## PdNiSn<sub>2</sub> in Pmn2<sub>1</sub>, No. 31
DFT-PBEsol results
E<sub>form</sub>: -0.39 eV atom⁻¹

## Pb<sub>2</sub>ZrTiO<sub>6</sub> in Pmm2, No. 25, (001)-plane biaxial strain: +1%
DFT-PBE results
ΔE vs. the undeformed cell: 1.117 meV per atom
mean in-plane stress (negative in compression): 1.348 GPa

## ZnWO<sub>4</sub> in F-43m, No. 216
revPBE results
calculated minimum direct energy gap: 5.103 eV

## Nb<sub>2</sub>WGe<sub>6</sub> in C222, No. 21
RPBE results
average volume per atom: 16.7 Å³ per atom

## ZnGeTi<sub>2</sub>O<sub>6</sub> in R3, No. 146, -3% (0001) biaxial strain, out-of-plane dimension fixed
DFT-PBE results
harmonic mean of the directional hole effective masses: 4.077 m_0
ΔE vs. the undeformed cell: 25.83 meV per atom
mean in-plane stress (negative in compression): -12.85 GPa

## Hg<sub>5</sub>S<sub>3</sub>Se<sub>2</sub> in R3m, No. 160, +2% (0001) biaxial strain, out-of-plane dimension fixed
MACE-MPA-0+D3(BJ) (machine-learned potential) results
ΔE vs. the undeformed cell: 7.257 meV per atom
mean in-plane stress (negative in compression): 2.025 GPa

## ZrTa in Cmmm, No. 65
PET-OMAD-S (machine-learned potential) results
G<sub>H</sub>: 17.81 GPa
Hill-averaged Young's modulus: 51.01 GPa
ν<sub>H</sub>: 0.432
aggregate compressional wave velocity V<sub>P</sub>: 3.565 km s⁻¹
polycrystalline transverse sound velocity: 1.234 km s⁻¹
elastic Debye temperature θ<sub>D</sub>: 155.7 K

## GdCo2Ge2 in I4/mmm
DFT (r2SCAN) results
N(E) within ~0.2 eV of E<sub>F</sub>: 0.595 states/eV per atom
spin polarization ratio near the Fermi energy: 23.13 %
largest local spin magnetic moment μ<sub>spin</sub>: 6.826 μ_B

## Mn2SeSO8 in Amm2, +2% biaxial strain in the (001) plane, other dimensions held
DFT (r2SCAN) results
nearest-neighbor distance averaged over all atoms: 1.651 Å
shortest Se–neighbor distance in the first coordination shell: 1.640 Å
distance from Se to its farthest first-shell neighbor: 1.677 Å

## Ba<sub>2</sub>YPaO<sub>6</sub> in Fm-3m, No. 225, P = 2.5 GPa
PET-MAD-S 1.6+D3(BJ) (machine-learned potential) results
average volume per atom: 16.5 Å³ per atom

## AlB3N3P in Imm2
GFN1-xTB (tight binding) results
m<sub>e</sub>*: 0.86 m_0

## Pt<sub>4</sub>GeSi<sub>3</sub> in Cmc2<sub>1</sub>, No. 36, (001)-plane biaxial strain: -0.5%
DFT (r2SCAN) results
N(E) within ~0.4 eV of E<sub>F</sub>: 0.240 states/eV per atom
ΔE vs. the undeformed cell: 0.725 meV per atom
mean in-plane stress (negative in compression): -1.416 GPa

## AgBr, sheet, on the lattice of AgI
DFT-PBEsol results
conduction band minimum below the vacuum level: 4.42 eV

## In<sub>3</sub>GaSe<sub>3</sub>S, two-dimensional (2D) nanosheet
revPBE+D3(BJ) results
ionization potential: 5.98 eV

## Li<sub>3</sub>Fe<sub>3</sub>NbO<sub>8</sub> in R-3m, No. 166, uniaxial strain ε = -1.5% along [0001]
DFT-PBE results
average volume per atom: 10.3 Å³ per atom

## MgZn<sub>3</sub>O<sub>4</sub> in Cm, No. 8
DFT (r2SCAN) results
shortest Zn–neighbor distance in the first coordination shell: 1.970 Å
distance from Zn to its farthest first-shell neighbor: 1.994 Å

## RbLiMgF4 in P4/mmm, at 8 GPa
WC results
harmonic mean of the directional hole effective masses: 2.299 m_0

## Hf<sub>3</sub>W<sub>2</sub>Si<sub>3</sub> in P6<sub>3</sub>/mcm, No. 193
optB88-vdW results
N(E) within ~0.4 eV of E<sub>F</sub>: 0.499 states/eV per atom

## Ba<sub>2</sub>TiSnO<sub>6</sub> in P4/mmm, No. 123, (001)-plane biaxial strain: +0.5%
DFT-PBE results
ΔE vs. the undeformed cell: 0.514 meV per atom
mean in-plane stress (negative in compression): 1.395 GPa

## YAlO3 in Imma, +1.5% uniaxial strain along [001], other dimensions held
DFT-PBE results
m<sub>e</sub>*: 0.82 m_0

## LuGa2AlO6 in Cm
DFT-PBE results
calculated density: 5.869 g/cc
nearest-neighbor distance averaged over all atoms: 1.865 Å
unit-cell edge length a: 11.72 Å
lattice constant b: 3.226 Å
lattice parameter c: 7.006 Å
β (conventional cell): 110.9 deg

## GaIn<sub>3</sub>O<sub>6</sub> in Cm, No. 8, (001)-plane biaxial strain: +1.6%
PET-OMAD-S (machine-learned potential) results
average volume per atom: 12.6 Å³ per atom

## SnWS<sub>3</sub>Se, two-dimensional (2D) nanosheet
DFT-PBEsol results
N(E) within ~0.2 eV of E<sub>F</sub>: 0.229 states/eV per atom

## Hf<sub>2</sub>ZrTiO<sub>8</sub> in Cm, No. 8, uniaxial strain ε = -1.5% along [001]
DFT-PBEsol results
unit-cell edge length a: 11.11 Å
lattice constant b: 3.942 Å
lattice parameter c: 7.730 Å
calculated density: 6.531 g/cc
nearest-neighbor distance averaged over all atoms: 1.990 Å
shortest Ti–neighbor distance in the first coordination shell: 1.901 Å

## hexagonal ZnS, uniaxial strain ε = -1.5% along [1-100]
DFT (LDA) results
average volume per atom: 18.5 Å³ per atom
measured: unstrained ZnS (P63mc): volume = 19.81 Å³/atom (diffraction)

## Pt<sub>3</sub>Pd<sub>5</sub>Ge<sub>8</sub> in Pm, No. 6
MACE-MPA-0 (machine-learned potential) results
E<sub>form</sub>: -0.47 eV atom⁻¹

## Sn2CSi5 in Pm
PET-OMat-S (machine-learned potential) results
G<sub>H</sub>: 42.80 GPa
Hill-averaged Young's modulus: 108.7 GPa

## TaNb4As5 in C2/m
DFT (r2SCAN) results
average nearest-neighbor distance at the 6-coordinate As site: 2.712 Å

## A-type Y2O3 in P-3m1, +2% biaxial strain in the (10-10) plane
DFT-PBEsol results
lowest optical phonon frequency at Γ (imaginary shown as negative): 135.6 1/cm

## Cs<sub>2</sub>TeI<sub>6</sub> in Fm-3m, No. 225
HSE06@PBE results
calculated minimum direct energy gap: 2.151 eV

## HfNbMo<sub>2</sub> in P2/m, No. 10
PET-MAD-S 1.6 (machine-learned potential) results
average volume per atom: 17.5 Å³ per atom

## PbTi<sub>2</sub>SnO<sub>6</sub> in P4/mmm, No. 123
hybrid DFT (HSE06) results
calculated band gap: 2.31 eV